orthorhombic RuAuO3 [#47] by r²SCAN+rVV10 => density of states N(E) averaged over approximately E_F ± 0.2 eV 0.333 states/eV per atom
orthorhombic LaNb2Ir2 [#69] by MACE-MPA-0 (machine-learned potential) => ω_max(Γ) of the simulation cell 231.5 1/cm
monoclinic La2AgP2O [#12] by r²SCAN+D3(BJ)-ATM => cell volume per atom 21.0 Å³/atom
TiSiCSn [R3m] by DFT (r2SCAN) => net spin moment 0.46 μB/atom
InGaBr6 [C2] by r²SCAN+D3(BJ) (remark: doubtful) => average electron effective mass 1.11 m_0
trigonal TiPt2Se6 [#164], pressurized to 2 GPa by HISS => computed band gap E_g 0.00 eV
hexagonal YTi2Al6 [#191] by HISS => density of states N(E) averaged over approximately E_F ± 0.2 eV 0.368 states/eV per atom
cubic Sr6ZrO8 [#225], +4.5% uniaxial deformation along [111] by DFT (PBEsol) => lowest zone-center optical phonon frequency (negative if imaginary) 55.51 1/cm, mean high-frequency relative permittivity 3.684, static refractive index n(0) averaged over directions 1.919, signed birefringence (n_ε − n_ω) 0.023
tetragonal LaIrSiO [#129] by DFT (PBEsol) (remark: without LO-TO splitting) => maximum zone-center phonon frequency (no LO-TO splitting) 657 1/cm
Mg2Zn2S3Te [Amm2], -2.4% uniaxial strain along [010] by hybrid DFT (HSE06) => computed E_g (direct) 2.029 eV, E_strained − E_unstrained 2.976 meV/atom, σ (uniaxial, tension positive) -1.697 GPa
monoclinic BaSr4N2Te2 [#12] by PBEsol+D3 (remark: doubtful: it relaxed to a cell whose proportions differ from the given one's by over 8%) => lowest zone-center optical phonon frequency (negative if imaginary) 48.79 1/cm
BiTaO4 [Cm] by MACE-MPA-0 (machine-learned potential) => cell volume per atom 15.8 Å³/atom; vs lab value: BiTaO4 (Pnna): volume 13.72 Å³/atom (diffraction)
W2Ru3PtNi2 [Fmmm] by optB86b-vdW => density of states N(E) averaged over approximately E_F ± 0.4 eV 0.803 states/eV per atom
MgSnBr6 [R-3], -1.5% biaxial strain in the (0001) plane by HISS+SOC => cell volume per atom 27.9 Å³/atom
tetragonal W3V [#123] by PET-OMAD-S (machine-learned potential) => cell volume per atom 15.0 Å³/atom
PbHg4Se4Te [I-4m2], on the lattice of CdHg4Se4Te by DFT (PBEsol) (remark: without LO-TO splitting) => maximum zone-center phonon frequency (no LO-TO splitting) 179 1/cm
Pd4SiGe [Imma] by r²SCAN+SOC => formation enthalpy -0.54 eV per atom
Hg2Be3S4Se [R3m] by DFT (r2SCAN) => mass density 5.535 g/cm3, mean NN distance 2.228 Å, unit-cell edge length a 3.695 Å, c-axis length 48.36 Å, average nearest-neighbor distance at the 4-coordinate Be site 2.205 Å
SrSc2S4 [I422] by DFT (r2SCAN) => lowest zone-center optical phonon frequency (negative if imaginary) 47.67 1/cm, mean high-frequency relative permittivity 4.951, static refractive index n(0) averaged over directions 2.225, signed birefringence (n_ε − n_ω) 0.221
rhombohedral Bi2Se3 [R-3m], -4.5% uniaxial strain along [0001], other dimensions held by PET-OMAD-S+D3(BJ) (machine-learned potential) => lowest zone-center optical phonon frequency (negative if imaginary) 50.33 1/cm
orthorhombic Ga3Al2P3Sb2 [#44] by DFT (LDA) => computed band gap E_g 0.36 eV
B2 CoHf by DFT (PBEsol) (remark: not the ground state) => density of states N(E) averaged over approximately E_F ± 0.2 eV 1.083 states/eV per atom, ⟨v_F⟩ 3.849 10⁵ m/s, spin polarization P close to the Fermi level -13.86 %, maximum atom-resolved spin moment 0.468 Bohr magnetons
orthorhombic BaCaCdSb2 [#36] by DFT (PBEsol) => Debye temperature from elastic constants 215.9 K
tetragonal Ge2C [#141] by DFT (r2SCAN) => density of states N(E) averaged over approximately E_F ± 0.2 eV 0.096 states/eV per atom
tetragonal KRb3Pt2H4 [#115] by DFT (r2SCAN) => formation enthalpy -0.38 eV per atom
monoclinic VZnBr4 [#12], at the lattice parameters of VCdBr4 by HSE06+D3(BJ) => lowest zone-center optical phonon frequency (negative if imaginary) 68.61 1/cm
Cs2MgH4 [I4/mmm], +2.4% biaxial strain in the (100) plane by DFT (PBEsol) => E_strained − E_unstrained 2.253 meV/atom, mean biaxial stress (tension positive) 0.754 GPa
Mg2SeTe [R3m] by LAK => computed band gap E_g 2.56 eV
cubic InNiSn [#216] by HSEsol => density of states N(E) averaged over approximately E_F ± 0.2 eV 0.265 states/eV per atom, ⟨v_F⟩ 12.68 10⁵ m/s, isotropic shear modulus μ (Hill approximation) 48.75 GPa, Young's modulus (Voigt–Reuss–Hill average) 126.7 GPa, elastic stiffness c11 177.4 GPa, elastic stiffness c12 69.28 GPa
NiZrF6 [Fm-3m], -1.5% biaxial strain in the (001) plane by hybrid DFT (HSE06) (remark: without LO-TO splitting) => maximum zone-center phonon frequency (no LO-TO splitting) 698 1/cm
tetragonal Mg2ZnSe2Te [#119] by DFT (PBEsol) => elastic stiffness c13 40.94 GPa, elastic stiffness c33 62.44 GPa, elastic stiffness c44 18.93 GPa, Poisson's ratio from the Hill-averaged bulk and shear moduli 0.353, longitudinal acoustic velocity (polycrystalline average) 4.089 km/s, speed of sound (shear waves, polycrystal) 1.951 km/s
HfNb3Ru2 [P4/mmm] by HISS => computed band gap E_g 0.00 eV